{"formula": "CdHgS2", "sg": "#115", "xc": "r²SCANh", "calculated band gap [eV]": 1.23}
{"formula": "Li2BaSrCl6", "sg": "#123", "xc": "PBE0@PBE", "calculated band gap [eV]": 6.39}
{"formula": "Hf2Ti3Mo3N8", "sg": "#6", "case": "+1.5% [001] uniaxial strain", "xc": "DFT-PBE", "calculated band gap [eV]": 0.00}
{"formula": "ZrTe2", "case": "two-dimensional crystal", "xc": "rSCAN", "calculated band gap [eV]": 0.75}
{"formula": "GeSc2Te4", "sg": "Cmme", "xc": "PBE0", "calculated band gap [eV]": 1.13}
{"formula": "Sn3N4", "sg": "#220", "xc": "HSE06@PBE", "calculated band gap [eV]": 0.64, "experimental value": "Sn3N4 (Fd-3m): band gap = 1.6 eV (powder, soft X-ray absorption and emission spectroscopy)"}
{"formula": "Zn2SeTe", "sg": "#115", "case": "(100) plane strained biaxially by +0.5%", "xc": "DFT-PBEsol", "calculated band gap [eV]": 0.85, "experimental value": "unstrained ZnSe0.5Te0.5 (alloy, F-43m): band gap = 2.3 eV"}
{"formula": "W4S5Se3", "sg": "#156", "case": "(0001) plane strained biaxially by -2%", "xc": "DFT-PBE", "calculated band gap [eV]": 0.67}
{"formula": "Si5Sn", "sg": "R32", "xc": "DFT-PBE", "calculated band gap [eV]": 0.00}
{"formula": "LaLuO3", "sg": "Pnma", "case": "+2% uniaxial strain along [001]", "xc": "SCAN", "calculated band gap [eV]": 4.69, "experimental value": "unstrained LaLuO3 (perovskite, Pnma): optical gap = 5.6 eV"}
{"formula": "WCoGe2Si2", "sg": "#123", "case": "in the WMoGe2Si2 lattice", "xc": "DFT-PBEsol", "calculated band gap [eV]": 0.00}
{"formula": "TlBr", "case": "sheet, +3.2% biaxial strain in its plane", "xc": "DFT (LDA)", "calculated band gap [eV]": 2.81}
{"formula": "InGa3Al2N6", "sg": "#8", "xc": "DFT (r2SCAN)", "calculated band gap [eV]": 2.08}
{"formula": "ZrHfO4", "sg": "#4", "case": "in the ZrTiO4 lattice", "xc": "DFT-PBE", "calculated band gap [eV]": 3.95}
{"formula": "InGa3Te4", "sg": "#156", "xc": "GW (G0W0@PBE)", "calculated band gap [eV]": 0.73}
{"formula": "SnWS2Se2", "case": "two-dimensional crystal", "xc": "hybrid DFT (HSE06)", "calculated band gap [eV]": 0.00}
{"formula": "CoTe", "sg": "#194", "xc": "rVV10", "calculated band gap [eV]": 0.00}
{"formula": "Sr2PbSn3O9", "sg": "#123", "case": "pressurized to 4.5 GPa", "xc": "hybrid DFT (HSE06)", "calculated band gap [eV]": 3.45}
{"formula": "HfTi3O8", "sg": "#8", "case": "-2.25% equibiaxial strain in (001), other strain components zero", "xc": "DFT-PBE", "calculated band gap [eV]": 2.06}
{"formula": "LiVF3", "sg": "P63/mmc", "case": "on the lattice of LiTaF3", "xc": "DFT-PBEsol", "calculated band gap [eV]": 1.01}
{"formula": "Zn2SSe", "sg": "#156", "xc": "GW (G0W0@PBEsol)", "calculated band gap [eV]": 2.61}
{"formula": "CdMnTe2", "sg": "R3m", "case": "-0.75% uniaxial strain along [11-20]", "xc": "DFT-PBE", "remark": "not the ground state", "calculated band gap [eV]": 0.36, "experimental value": "unstrained CdMnTe2 (alloy, F-43m): band gap = 2.2 eV (293 K, optical absorption edge)"}
{"formula": "HfZr2WF12", "sg": "#166", "case": "+1.5% [1-100] uniaxial strain", "xc": "DFT (LDA)", "calculated band gap [eV]": 0.00}
{"formula": "cubic AlLaO3", "case": "ε = +3% along [110], all other strain components zero", "xc": "PBE0@PBE", "calculated band gap [eV]": 5.58, "experimental value": "unstrained AlLaO3 (R-3c): band gap = 5.6 eV (single crystal, optical measurement)"}